DFT results

Crystal & Space group & Case & Method & Remark & Result & measured \\
\hline
CuGaOTe & R3m, no. 160 & at 2 GPa & PBE+D4 & - & average DOS within approximately ±0.2 eV of the Fermi level 0.392 states/eV per atom & - \\
PtS2 & - & sheet & rev-vdW-DF2 & - & electron affinity 4.45 eV & - \\
GaSe & - & sheet, +1.5% uniaxial strain in its plane, at right angles to a shortest lattice vector & PBE & - & strain energy 1.424 meV atom⁻¹; in-plane uniaxial stress (+ tensile, − compressive) 0.963 N/m & - \\
HfTaMoC$_{3}$ & P-3m1, no. 164 & P-3m1 order with 33% unlike pairs & PBEsol & - & average DOS within approximately ±0.4 eV of the Fermi level 0.329 states/eV per atom; energy difference ΔE with respect to the P3m1 ordered configuration -7.870 meV atom⁻¹ & - \\
zinc selenide & P4/nmm, no. 129 & - & r2SCAN+rVV10 & - & formation energy per atom -0.63 eV/atom & ZnSe (F-43m): formation enthalpy -160 kJ/mol (298 K, thermochemical tables) \\
H & I4/mmm & - & GW (G₀W₀@LDA) & - & calculated lowest direct band-gap energy E$_{dir}$ 15.22 eV & H2 (solid, P63/mmc): optical gap 10.9 eV (electronic excitation threshold at zero pressure) \\
Zr3Si5C8 & P3m1 & +2% uniaxial strain along [0001] & PBE & without LO-TO splitting & highest optical phonon frequency at Γ 826 1/cm & - \\
FeZnSn8 & C222 & - & PET-OMat-S (machine-learned potential) & - & V/N 24.1 Å3/atom & - \\
CoAl$_{2}$ & Cmcm, no. 63 & - & LDA & - & average DOS within approximately ±0.2 eV of the Fermi level 0.486 states/eV per atom & - \\
Ni8SiGe7 & Pm & - & PBE & doubtful: it includes the strain energy of another functional's geometry & formation energy per atom -0.32 eV/atom & - \\
Zr$_{3}$Al$_{3}$C$_{5}$ & P6$_{3}$/mmc, no. 194 & +1% biaxial strain in the (0001) plane & PET-MAD-S 1.6 (machine-learned potential) & - & strain energy 3.459 meV atom⁻¹; half-trace of the in-plane stress tensor (compression negative) 4.470 GPa & - \\
GaBP$_{2}$ & P-4m2, no. 115 & at 1.5 GPa & MACE-MPA-0 (machine-learned potential) & without LO-TO splitting & highest optical phonon frequency at Γ 498 1/cm & - \\